magnesium zinc oxide Mg₅ZnO₆ [P-6m2, no. 187]
functional: HSE06+BSE
lowest direct exciton binding energy: 0.797 eV
energy of the first bright exciton: 3.814 eV
refractive index n at 589 nm with electron-hole interaction: 1.773

calcium oxide CaO
functional: HSE06+BSE
lowest direct exciton binding energy: 0.490 eV
energy of the first bright exciton: 5.141 eV
refractive index n at 589 nm with electron-hole interaction: 2.046
measured: refractive index 1.838 (lime, at 589 nm)

BClBrI [P2₁/m, no. 11], pressure: 2 GPa
functional: HSE06+BSE
lowest direct exciton binding energy: 1.700 eV
energy of the first bright exciton: 3.492 eV
refractive index n at 589 nm with electron-hole interaction: 2.087

scandium tungsten oxide Sc₆WO₁₂ [R-3, no. 148]
functional: HSE06+BSE
lowest direct exciton binding energy: 1.055 eV
energy of the first bright exciton: 4.209 eV
refractive index n at 589 nm with electron-hole interaction: 2.312

LiGaSi2O6 [C222], on the lattice of LiAlSi2O6
functional: HSE06+BSE
lowest direct exciton binding energy: 1.306 eV
energy of the first bright exciton: 5.673 eV
refractive index n at 589 nm with electron-hole interaction: 1.653

fluorite-type SrCl2 [Fm-3m], -2.4% uniaxial strain along [110], other dimensions held
functional: G0W0+BSE
lowest direct exciton binding energy: 0.739 eV
refractive index n at 589 nm with electron-hole interaction: 1.787
measured: unstrained SrCl2 (Fm-3m): refractive index 1.6

wolframite-type TaGaO₄, biaxially strained by -1.2% in the (001) plane
functional: G0W0+BSE
lowest direct exciton binding energy: 0.511 eV
refractive index n at 589 nm with electron-hole interaction: 2.193

alpha-BeO, [11-20] axis strained uniaxially by +1%
functional: HSE06+BSE
lowest direct exciton binding energy: 0.657 eV
energy of the first bright exciton: 8.780 eV
refractive index n at 589 nm with electron-hole interaction: 1.793
measured: unstrained BeO (bromellite (wurtzite type), P63mc): refractive index 1.719 (at 589 nm); unstrained BeO (wurtzite, P63mc): exciton binding energy 175 meV

cesium bismuth fluoride CsBi₂F₇ [Cmmm, no. 65], +1.5% uniaxial deformation along [001], cell otherwise fixed
functional: HSE06+BSE
lowest direct exciton binding energy: 0.981 eV
energy of the first bright exciton: 3.824 eV
refractive index n at 589 nm with electron-hole interaction: 1.893

Na3HF2 [P-3m1]
functional: HSE06+BSE
lowest direct exciton binding energy: 1.911 eV
energy of the first bright exciton: 4.727 eV
refractive index n at 589 nm with electron-hole interaction: 1.640

r-BN [R3m, no. 160], [11-20] axis strained uniaxially by -1%
functional: HSE06+BSE
lowest direct exciton binding energy: 0.827 eV
energy of the first bright exciton: 5.196 eV
refractive index n at 589 nm with electron-hole interaction: 2.203
measured: unstrained BN (4-coordinated): refractive index 2.117 (at 589 nm); unstrained BN (hexagonal, P63/mmc): exciton binding energy 150 meV, or 0.15 eV (approximate)

lutetium niobium oxide LuNbO₄ [Cmcm, no. 63]
functional: HSE06+BSE
remark: doubtful
lowest direct exciton binding energy: 1.089 eV
energy of the first bright exciton: 4.867 eV
refractive index n at 589 nm with electron-hole interaction: 2.003

H [Pa-3], at 2 GPa
functional: G0W0+BSE
lowest direct exciton binding energy: 2.554 eV
energy of the first bright exciton: 12.48 eV
refractive index n at 589 nm with electron-hole interaction: 1.383
measured: H2 (P63/mmc) at ambient pressure: refractive index 1.13 (at 514 nm, 4.4 K)

SeO₂ [Ama2, no. 40]
functional: HSE06+BSE
lowest direct exciton binding energy: 1.166 eV
energy of the first bright exciton: 4.170 eV
refractive index n at 589 nm with electron-hole interaction: 2.181
measured: SeO2 (P42/mbc): refractive index 1.76 (at 589 nm)

Ca5Au2O8 [I4/mmm]
functional: HSE06+BSE
lowest direct exciton binding energy: 0.879 eV

sodium bismuth oxide Na₇BiO₆ [R3, no. 146]
functional: G0W0+BSE
lowest direct exciton binding energy: 1.323 eV
energy of the first bright exciton: 2.664 eV